- MgS (P63mc): PW91 calculated E_g (direct) 3.308 eV
- Ga2Al3P4As (R3m): r²SCAN effective mass of electrons 0.34 m_0
- VWN2 (Amm2), uniaxial strain ε = +3% along [001]: vdW-DF-cx average DOS within approximately ±0.2 eV of the Fermi level 0.512 states/eV per atom
- ordered W0.75Mo0.25Se2 (Imm2), ε_biax = +1% in the (001) plane, all other strains zero: PBE+D3(BJ) mean NN distance 2.534 Å, distance from selenium to the closest atom in its first coordination shell 2.530 Å, distance from selenium to the furthest atom in its first coordination sphere 2.542 Å
- Sc12MnCoTe4 (P-62m), ε_biax = +1.5% in the (0001) plane: PBEsol out-of-plane strain ε_⊥ for the (0001) orientation -1.143 %
- Sc2BaSnO6 (R3): PBE heat of formation -2.8 eV atom⁻¹
- Nb5CrSn5 (Immm): PBE largest local magnetic moment (spin contribution) 2.960 μ_B
- Ba2ScTaO6 (P4/mmm): PBEsol (remark: doubtful) effective mass of electrons 0.43 m_0
- PtTa2P3F3 (Cm): HSEsol calculated bandgap energy 0.8 eV
- Au6SbAsO8 (P23): r²SCAN mean atomic volume 15 Å3/atom
- GaAl4Sb5 (R3m), +1.5% biaxial strain in the (0001) plane: LDA mean atomic volume 29 Å3/atom
- K2SeOF4 (Cmcm): r²SCAN heat of formation -2.3 eV atom⁻¹
- WSe3 (P4/nmm): optB88-vdW (remark: doubtful: it relaxed to a cell whose proportions differ from the given one's by over 8%) mean atomic volume 35 Å3/atom
- CsCl-type CeMg: LDA mean atomic volume 26 Å3/atom [measured: volume 29.61 Å³/atom (diffraction)]
- Zr2GeSiO8 (P-4m2), ε_biax = +1.5% in the (100) plane: PBEsol (remark: doubtful) harmonic mean of the directional hole effective masses 2.442 m_0
- Co2GaAl (P4/mmm): PET-MAD-S 1.6 (machine-learned potential) mean atomic volume 11 Å3/atom
- Ga6SbAs5 (P3m1), ε_biax = +1.5% in the (11-20) plane: PBEsol a 4.098 Å, c-axis length 20.41 Å, theoretical density 5.180 g cm⁻³, mean NN distance 2.496 Å, distance from antimony to the closest atom in its first coordination shell 2.578 Å, distance from antimony to the furthest atom in its first coordination sphere 2.681 Å
- Co3Al4 (C2/m): PBEsol average nearest-neighbor distance at the 12-coordinate Co site 2.568 Å
- LiSbS2 (C2/c), uniaxial strain ε = +1.6% along [010]: LDA (remark: doubtful) E(ε) − E(0) 1.228 meV atom⁻¹, uniaxial normal stress (compression negative) 1.210 GPa
- ScTiN2 (P4/mmm), ordered, space group P4/mmm, 67% unlike pairs: PBEsol mean atomic volume 10 Å3/atom
- ScTi3C4 (Cmmm): PBEsol mean atomic volume 10 Å3/atom
- ZrSiC2 (P63mc): PBE effective mass of electrons 0.22 m_0
- ordered Si0.5Ge0.5 (P63/mmc): PET-MAD-S 1.6 (machine-learned potential) Debye temperature Θ_D from the average sound velocity 336.9 K
- NaMo2O4 (Fd-3m): PBE (remark: not the ground state; doubtful: it includes the strain energy of another functional's geometry) heat of formation -1.6 eV atom⁻¹